Simulation summary

crystal; symmetry; case; theory; remark; result; measured
MgNa₂H₄; No. 139; -; AM05; -; "shear modulus (VRH average) 23.61 GPa; Young's modulus (Voigt–Reuss–Hill average) 56.30 GPa; stiffness matrix element C11 61.35 GPa; stiffness matrix element C12 11.50 GPa; stiffness matrix element C13 17.67 GPa"; -
rutile VO₂; -; spins up-down-up-down; DFT (LDA); -; relative energy (FM start = 0) 19.36 meV per V atom; -
Pd₄Co₃Fe₃; No. 156; -; DFT-HSE06; -; "electronic density of states near the Fermi level (within about 0.2 eV) 0.309 states/eV per atom; spin polarization near EF -25.85 %; maximum site-projected spin moment 3.471 μ_B"; -
Zr₂Hf₂CN₃; No. 156; +3% biaxial strain in the (0001) plane; DFT-r2SCAN; -; average volume per atom 13 Å^3/atom; -
PuO; No. 166; +1.6% uniaxial strain along [1-100]; DFT-PBEsol; -; average volume per atom 14 Å^3/atom; -
MnGa4; Im-3m; -1% biaxial strain in the (110) plane; DFT-HSE06; not the ground state; net magnetization 0.2 μB per atom; -
SnNi₄Sb; No. 99; +4.5% shear strain between [001] and [110]; DFT-r2SCAN; -; "mean nearest-neighbor separation 2.517 Å; distance from nickel to the closest atom in its first coordination shell 2.491 Å; longest Ni bond length in the first coordination shell 2.661 Å"; -
TiTaFePt; F-43m; on the lattice of TiTaFeCo; DFT-r2SCAN; -; "mean nearest-neighbor separation 2.619 Å; average distance from the Pt site to its 8 nearest neighbors 2.619 Å"; -
FeB-type MnB; -; spins up-up-down-down; DFT-r2SCAN; -; net magnetization 0.0 μB per atom; MnB (Pnma): saturation moment per atom 0.96 μB (extrapolated to 0 K)
FeCe₂Ge₄; No. 38; -2% uniaxial strain along [100]; MACE-MPA-0 (machine-learned potential); -; average volume per atom 20 Å^3/atom; -
PdTiSi; No. 62; -; DFT-PBEsol; -; formation enthalpy -0.9 eV atom⁻¹; -
Na₃PSe₄; No. 31; -; DFT-HSE06; -; calculated band gap 3.0 eV; -
AlZnCo₂Cu₂Ti₂; No. 115; -; r2SCAN+rVV10; -; formation enthalpy -0.3 eV atom⁻¹; -
SrAu2GeS2Se2; C2; -; DFT-r2SCAN; doubtful: the cells may differ in a second way, such as a distortion that only some of them made, so their differences needn't come from the stated change; calculated band gap 1.2 eV; -
BiInKH; No. 156; -; r2SCAN50; -; average volume per atom 29 Å^3/atom; -
β-USi₂; No. 191; +3% biaxial strain in the (10-10) plane; DFT-PBEsol; -; net magnetization 0.5 μB per atom; -
Mg₄As₂N; No. 139; -; PET-OMat-S (machine-learned potential); -; average volume per atom 17 Å^3/atom; -
TaCs₂Br₆; No. 225; -; BEEF-vdW; -; compression modulus 10 GPa; -
PbMg₃H₂; No. 63; -; DFT-HSE06; -; compression modulus 49 GPa; -
Ni3Fe; P63/mmc; -; DFT-PBEsol; -; net magnetization 1.2 μB per atom; Fe0.25Ni0.75 (Pm-3m): saturation moment per atom 1.22 μB (single crystal, 300 K, atomically ordered, volume magnetization)
BiSb₃S₃Te₃; No. 6; -; DFT (LDA); doubtful: the gap is so narrow that the bands may be crossed or inverted; calculated band gap 0.1 eV; -
Sn2C3; Imma; -; r2SCAN+D3(BJ); doubtful: the k-mesh, or the interpolation on it, may be too coarse; electronic density of states near the Fermi level (within about 0.2 eV) 0.327 states/eV per atom; -
Re₅Ta₄Ti; No. 123; -; DFT-r2SCAN; doubtful; stiffness matrix element C33 493.9 GPa; -
GaCr; No. 221; +1.6% uniaxial strain along [111]; DFT-PBEsol; -; average volume per atom 14 Å^3/atom; unstrained GaCr (R-3m): volume 13.78 Å³/atom (diffraction)